{"formula": "alpha-diiron trioxide", "xc": "PBE0", "maximum on-site magnetic moment [μB]": 3.93, "volume magnetization μ_0M [T]": 0.00, "energy of the lowest non-ferromagnetic order relative to the ferromagnetic state [meV per magnetic atom]": -245, "measured": "ordered moment = 4.9 μB (hematite, for Fe, bulk), saturation magnetisation = 0.00314 T (hematite, weak moment from spin canting)"}
{"formula": "tavorite-type iron(III) sulfate fluoride", "sg": "#15", "case": "start: r²SCAN", "xc": "spin-polarised G0W0 from r2SCAN", "energy separation from the CBM up to the lowest empty d state in one-shot GW on r2SCAN [eV]": 0.00}
{"formula": "siderite (iron(II) carbonate)", "xc": "r2SCAN meta-GGA", "average volume per atom [A^3/atom]": 9.7, "measured": "volume = 9.76 Å³/atom (diffraction)"}
{"formula": "BaCoMnOS2", "sg": "#11", "xc": "r2SCAN meta-GGA", "energy above the convex hull of competing phases [meV/atom]": 12}
{"formula": "NaRh2Ga2Ge2", "sg": "#115", "xc": "a learned potential, which relaxed it where DFT didn't", "average atomic volume at the MLIP-relaxed geometry [A^3/atom]": 19.17, "MLFF formation energy at the MLFF-optimized geometry [eV atom⁻¹]": -0.217, "ML-potential energy above competing phases at the potential's own optimised structure [meV/atom]": 275}
{"formula": "LiGaSi2O6", "sg": "#72", "case": "temperature: 1200", "xc": "PET-MAD corrected by r2SCAN, by classical dynamics at 300 K", "linear thermal expansivity at 300 K by molecular dynamics using an interatomic potential corrected by density functional theory [10⁻⁶/K]": 6.3}
{"formula": "Pb(OH)4", "sg": "#43", "case": "compare: mixture", "xc": "DFT (PBEsol)", "V_0 (PBEsol) [A^3/atom]": 8.49, "formation energy calculated with the PBEsol functional [eV atom⁻¹]": -0.990}
{"formula": "corundum-type dithallium trioxide", "xc": "r2SCAN meta-GGA", "remark": "the crystal is unstable", "O2 release energy [eV per molecule]": 1.67}
{"formula": "Ba3CdTa2O9", "sg": "P-3m1", "xc": "r2SCAN meta-GGA", "bulk modulus K [GPa]": 146}
{"formula": "UW2C2", "sg": "P-3m1", "xc": "r2SCAN meta-GGA", "enthalpy of formation [eV atom⁻¹]": -0.20}
{"formula": "ordered Na0.5Li0.5MgBi", "sg": "#164", "xc": "r2SCAN meta-GGA", "enthalpy of formation [eV atom⁻¹]": -0.47}
{"formula": "Zr3Ga2", "sg": "#127", "xc": "DFT (PBE)", "magnetic moment [μ_B/atom]": 0.00}